DFT results

[r2SCAN meta-GGA] zinc telluride (#194): density of states within about 0.4 eV of the Fermi energy = 0.324 states/eV per atom
[revPBE0] intermetallic MgScIrSn (#216): calculated lowest direct bandgap = 2.130 eV
[r²SCAN+rVV10+SOC] La₃O₂S (#164): calculated band gap Eg = 0.00 eV
[r2SCAN meta-GGA] Cs2Ag3H5 (C2/m) (remark: without LO-TO splitting): maximum zone-center phonon frequency (no LO-TO splitting) = 1411 cm⁻¹
[DFT (PBEsol)] intermetallic HfCu₄Al₃ (#123): density = 7.745 g/cc, mean nearest-neighbour distance = 2.585 Å, unit-cell parameter a = 4.117 Å, unit-cell edge length c = 6.497 Å, mean Cu-site bond distance (CN = 13) = 2.741 Å
[rVV10] Ba₂Br₂O₂Zn (#12): volume per atom = 25.2 Å^3/atom
[optB88-vdW] intermetallic TaAu₄ (#12), lattice parameters set to VAu₄ values: density of states within about 0.4 eV of the Fermi energy = 0.698 states/eV per atom
[r2SCAN meta-GGA] Mg₅STe₄ (#44): density = 3.532 g/cc, mean nearest-neighbour distance = 2.665 Å, unit-cell parameter a = 4.453 Å, b lattice parameter = 22.42 Å, unit-cell edge length c = 6.254 Å, mean Mg-site bond distance (CN = 4) = 2.733 Å
[r²SCAN+SOC] intermetallic BaMgCu₂ (#166): E_form = -0.03 eV atom⁻¹
[HSE06 hybrid DFT] BaAuSn3 (I4mm): volume per atom = 28.5 Å^3/atom; vs observed: volume = 27.75 Å³/atom (293 K, diffraction)
[r2SCAN meta-GGA] silver lithium magnesium oxide (AgLiMgO₂) (#12): volume per atom = 11.0 Å^3/atom
[GAM] scandium hafnium carbide (Sc₂HfC₂) (#71): volume per atom = 15.2 Å^3/atom
[M06-SX] SSe₂Zn₃ (#156): volume per atom = 21.6 Å^3/atom
[HSE06 hybrid DFT] InGaPAs (R3m), -4.5% biaxial strain in the (0001) plane, other dimensions held: lowest optical phonon frequency at Γ (imaginary shown as negative) = 40.76 cm⁻¹
[r2SCAN meta-GGA] yttrium platinum telluride (Y₂Pt₂Te) (#187): density = 8.951 g/cc, mean nearest-neighbour distance = 2.912 Å, unit-cell parameter a = 4.418 Å, unit-cell edge length c = 7.635 Å, mean Pt-site bond distance (CN = 3) = 2.551 Å
[AM05] indium aluminum gallium telluride (In₂AlGaTe₄) (#5): calculated band gap Eg = 0.30 eV
[r2SCAN meta-GGA] delafossite silver aluminium oxide (#166), pressure: 1.5 GPa (remark: without LO-TO splitting): maximum zone-center phonon frequency (no LO-TO splitting) = 720 cm⁻¹; vs observed: AgAlO2 (3-layer polytype, R-3m) at ambient pressure: highest zone-centre phonon = 711 cm⁻¹ (powder, Raman)
[HSE06 hybrid DFT] wurtzite magnesium telluride: calculated band gap Eg = 3.30 eV; vs observed: band gap = 3.49 eV (β, wurtzite, direct)
[HSE06 hybrid DFT] intermetallic NiAu₂Zn₃ (#123): bulk elastic modulus = 129 GPa
[r2SCAN meta-GGA] dimagnesium silicide (#129): unit-cell parameter a = 4.165 Å, unit-cell edge length c = 6.887 Å, density = 2.132 g/cc, mean nearest-neighbour distance = 2.688 Å; vs observed: Mg2Si (antifluorite, Fm-3m): density = 2 g/cm³
[r2SCAN meta-GGA] gold copper antimonide (AuCu₄Sb) (#216): calculated band gap Eg = 0.00 eV
[PET-MAD-S 1.6 (machine-learned potential)] magnesium zinc selenide (Mg₃Zn₂Se₅) (#119): isotropic shear modulus μ (Hill approximation) = 21.35 GPa, Young's modulus (Voigt–Reuss–Hill average) = 56.33 GPa, C11 = 87.99 GPa, C12 = 23.87 GPa, C13 = 43.04 GPa, C33 = 72.41 GPa
[r2SCAN meta-GGA] intermetallic HfCu₂Al (#194): volume per atom = 15.0 Å^3/atom
[DFT (PBEsol)] KLaRbS₂Te₂Y (#10): E_form = -1.62 eV atom⁻¹